First-principles data

σ-Ta₂Al; MS2; unit-cell parameter a 9.839 Å; lattice parameter c 5.159 Å; vs measured: a = 9.828, c = 5.232 Å (Nb2Al type)
perovskite dysprosium ferrite; PBE+U (remark: 4f moments left out); site-resolved spin magnetic moment of Fe 3.83 μ_B
Na₂Ti₂As₂O [I4/mmm]; revPBE; sound velocity, longitudinal 5.21 km/s; transverse sound speed c_T 3.06 km/s; Debye temperature 370 K
green phase BaHo₂CuO₅; PBE0; unit-cell parameter a 12.095 Å; b-axis length 5.628 Å; lattice parameter c 7.118 Å; vs measured: a = 12.182, b = 5.663, c = 7.134 Å (diffraction, on the paper's own axes)
zinc-blende mercury(II) selenide; optB86b-vdW (remark: without LO-TO splitting); ω_max(Γ) 118 cm-1; vs measured: highest zone-centre phonon 133 cm⁻¹ (90 K, Raman scattering)
caesium silver bismuth bromide [Fm3̄m]; B3LYP; calculated energy gap 2.62 eV; vs measured: band gap 2.19 eV (elpasolite (double perovskite), powder, indirect)
C15 HfCo₂ [Fd3̄m]; revPBE+D3; magnetic moment 0.34 Bohr magnetons per atom
Pb₃BiV₃O₁₂ [Cc]; r²SCAN, corrected for spin-orbit coupling; E_f -2.02 eV/atom